In experiments on Si0.5Ge0.5 (alloy, amorphous), the optical gap is 1.43 eV (film, hydrogenated a-Si,Ge:H, about 50 at.% Ge, magnetron sputtered, Tauc plot). When orthorhombic ordered Si0.5Ge0.5 (Pmma) (-2% biaxial strain in the (010) plane) is calculated with GW (G₀W₀@PBE) (remark: doubtful: the step to a band edge, which was taken from another method's bands, may not hold here), the theoretical band gap Eg is 0.49 eV.

In the lab, AlN (phase not stated) shows a band gap of 6.2 eV (extrapolated to 0 K, Varshni fit). When hexagonal aluminium nitride (P63/mmc) is calculated with r2SCAN meta-GGA, the theoretical band gap Eg is 2.33 eV.

When orthorhombic Pd3Mg (Cmmm) is calculated with LAK, the theoretical band gap Eg is 0.00 eV.

When GaSb (P63mc) is measured, the band gap is 0.84 eV (nanostructure, monochromated valence EELS onset). When wurtzite GaSb (P63mc) is calculated with GGA-PBEsol (remark: doubtful: the gap is so narrow that the bands may be crossed or inverted), the theoretical band gap Eg is 0.02 eV.

When a two-dimensional (2D) nanosheet of germanium disulphide (+1.6% biaxial strain in its plane) is calculated with HSE06 hybrid DFT, the theoretical band gap Eg is 2.42 eV.

We ran PBE0@PBE on rhombohedral ordered YIn0.5Ga0.5O3 (R3) (at 4 GPa) and found that its theoretical band gap Eg is 5.35 eV.

We ran GW (G₀W₀@PBE) on monoclinic AlBN2 (Cm) (-0.8% biaxial strain in the (100) plane) and found that its theoretical band gap Eg is 4.49 eV.

We ran HSE06 hybrid DFT on tetragonal KSb2NbO6 (P4mm) and found that its theoretical band gap Eg is 1.71 eV.